Experiment gives Mn3(AsO4)2 (P21/c) a volume of 13.09 Å³/atom (296 K, diffraction). When Mn3(AsO4)2 (space group C2/m) is calculated with r2SCAN+U, the volume is 11.7 Å³ per atom.
We ran DFT-r2SCAN on CsIr2P2 (space group I4/mmm) and found that its volume is 22.5 Å³ per atom.
When K6Na3Rh2O9 (space group P-1) is calculated with DFT-r2SCAN, the volume is 16.7 Å³ per atom.
When Li<sub>2</sub>Al<sub>2</sub>SeS<sub>3</sub> (space group Pc) is calculated with r2SCAN+rVV10, the volume is 20.4 Å³ per atom.
When LiAl(CN<sub>2</sub>)<sub>2</sub> (space group Pbcn) is calculated with DFT-r2SCAN, the volume is 9.9 Å³ per atom.
When Gd(NH2)F2 (space group P21/m) is calculated with r2SCAN+rVV10, the volume is 9.9 Å³ per atom.
We ran DFT-r2SCAN on Ni<sub>5</sub>ZnP (space group P4/mmm) and found that its volume is 11.2 Å³ per atom.
When WCoSi (space group Cmcm) is calculated with DFT-PBE, the volume is 12.2 Å³ per atom.
We ran DFT-r2SCAN on Ti<sub>5</sub>Al<sub>11</sub> (space group I-4m2) and found that its volume is 15.7 Å³ per atom.
When RhCdPb (space group Pnma) is calculated with DFT-r2SCAN, the volume is 20.4 Å³ per atom.
When Li9MoTc7O32 (space group Cm) is calculated with DFT-r2SCAN, the volume is 13.1 Å³ per atom.
We ran DFT-r2SCAN on Cs2YbCl4 (space group I4/mmm) and found that its volume is 35.8 Å³ per atom.
When CaIr<sub>3</sub>In<sub>4</sub> (space group P4/mmm) is calculated with DFT-r2SCAN, the volume is 21.6 Å³ per atom.
We ran r2SCAN+D3 on NHCl<sub>4</sub> (space group P-1) and found that its volume is 22.3 Å³ per atom.
When ScHSe (space group P-6m2) is calculated with DFT-r2SCAN, the volume is 13.9 Å³ per atom.
When Cr<sub>2</sub>IrB<sub>2</sub> (space group Cmmm) is calculated with DFT-r2SCAN, the volume is 10.0 Å³ per atom.